Q: What does PBEsol+D3(BJ) give for ZnO (R3m, rhombohedral) (uniaxially strained by +3% along [0001])?
A: The energy relative to the unstrained structure is 3.494 meV atom⁻¹ and the uniaxial stress (+ tensile, − compressive) is 3.991 GPa.

Task: estimate the PET-OMat-S (machine-learned potential) result for K2CaTiS4 (P2/m, monoclinic).
Answer: K_0 43 GPa

Task: estimate the PET-MAD-S 1.6 (machine-learned potential) result for TaNbCN (P-3m1, trigonal) (remark: without LO-TO splitting).
Answer: highest-frequency Γ mode without LO–TO splitting 578 1/cm

Q: What does TPSS give for NiAs-type PtSn (P63/mmc, hexagonal)?
A: The DOS near E_F (about ±0.2 eV) is 0.370 states/eV per atom and the average band velocity magnitude at E_F is 9.669 10⁵ m/s.

Task: estimate the PET-MAD-S 1.6 (machine-learned potential) result for Na2SrS2 (P-3m1, trigonal).
Answer: cell volume per atom 25 Å3/atom

Q: What does optB88-vdW give for V2Pt3Zn (P4/mmm, tetragonal) (remark: doubtful: it includes the strain energy of another functional's geometry)?
A: The ΔH_f is -0.6 eV atom⁻¹.

Task: estimate the DFT-HSE06 result for B2 CoAl (Pm-3m) (+1.2% shear strain between [110] and [001]) (remark: without LO-TO splitting).
Answer: highest-frequency Γ mode without LO–TO splitting 351 1/cm

Q: What does vdW-DF-cx+U give for Zn2SiGeSb4 (I-4, tetragonal) (remark: doubtful: it includes the strain energy of another functional's geometry)?
A: The E_mix (ref. ZnGeSb2 and ZnSiSb2, both I-42d) is 0.145 meV atom⁻¹.

Task: estimate the DFT-r2SCAN result for TiVMoIr (F-43m, cubic).
Answer: DOS near E_F (about ±0.2 eV) 0.313 states/eV per atom, average band velocity magnitude at E_F 3.532 10⁵ m/s, polarization-averaged intraband plasma energy 2.857 eV and direction-averaged resistivity scaling figure of merit (ρ_0λ) 27.97 10⁻¹⁶ Ω m²

Q: What does DFT-PBEsol give for PbGe3O8 (P2/m, monoclinic) (remark: without LO-TO splitting)?
A: The highest-frequency Γ mode without LO–TO splitting is 782 1/cm.

Q: What does DFT-HSE06 give for Pb2HgS3 (Cmcm, orthorhombic)?
A: The ΔH_f is -0.4 eV atom⁻¹.

Q: What does DFT-PBEsol give for NbPt2Ni (C2/m, monoclinic)?
A: The cell volume per atom is 14 Å3/atom.

Task: estimate the r²SCAN+rVV10 result for Ca2SnI6 (C2/m, monoclinic).
Answer: hole effective mass m_h* harmonically averaged over directions 0.910 m0

Task: estimate the PET-OMAD-S (machine-learned potential) result for ZrS2 (Fd-3m, cubic).
Answer: cell volume per atom 23 Å3/atom

Q: What does DFT-PBEsol give for tetragonal Pt2Si?
A: The cell volume per atom is 15 Å3/atom.
As measured, it has a volume of 15.49 Å³/atom (diffraction).

Q: What does DFT-r2SCAN give for Nb3Cu2 (I4/mmm, tetragonal) (under an applied pressure of 4 GPa)?
A: The lattice parameter along the a axis is 3.260 angstrom, the unit-cell parameter c is 14.40 angstrom, the density is 8.810 g cm⁻³, the average nearest-neighbor distance is 2.656 angstrom and the avg. 1NN shell distance (Nb site) is 2.889 angstrom.

Q: What does GLLB-SC give for HfZrO4 (I-4m2, tetragonal) (under an applied pressure of 5 GPa)?
A: The computed energy band gap is 7.3 eV.

Q: What does DFT (LDA) give for PbHg2MgTe4 (I-4) (remark: doubtful)?
A: The effective mass of electrons is 0.38 m0.

Task: estimate the DFT-HSE06 result for LaCoGe3 (I4mm, tetragonal) (remark: without LO-TO splitting).
Answer: highest-frequency Γ mode without LO–TO splitting 283 1/cm

Q: What does WC give for MgCdZn2Te2S2 (P2, monoclinic)?
A: The hole effective mass m_h* harmonically averaged over directions is 0.301 m0 and the E_mix (ref. MgCdZn2S4 and MgCdZn2Te4, both P-42m) is 47.53 meV atom⁻¹.

Task: estimate the MS1 result for LiInTe2 (P-3m1, trigonal) (uniaxially strained by -0.75% along [11-20]).
Answer: energy relative to the unstrained structure 0.295 meV atom⁻¹ and uniaxial stress (+ tensile, − compressive) -0.393 GPa

Task: estimate the optB88-vdW result for hexagonal close-packed Ti.
Answer: DOS near E_F (about ±0.2 eV) 1.178 states/eV per atom and average band velocity magnitude at E_F 2.620 10⁵ m/s

Task: estimate the BLYP result for MgPb2HgTe4 (Pm, monoclinic).
Answer: computed lowest direct bandgap 0.550 eV

Task: estimate the DFT-r2SCAN result for Zr3CuAu2Ga3Sn3 (P-1, triclinic) (-3% equibiaxial strain in (010), other strain components zero) (remark: without LO-TO splitting).
Answer: highest-frequency Γ mode without LO–TO splitting 250 1/cm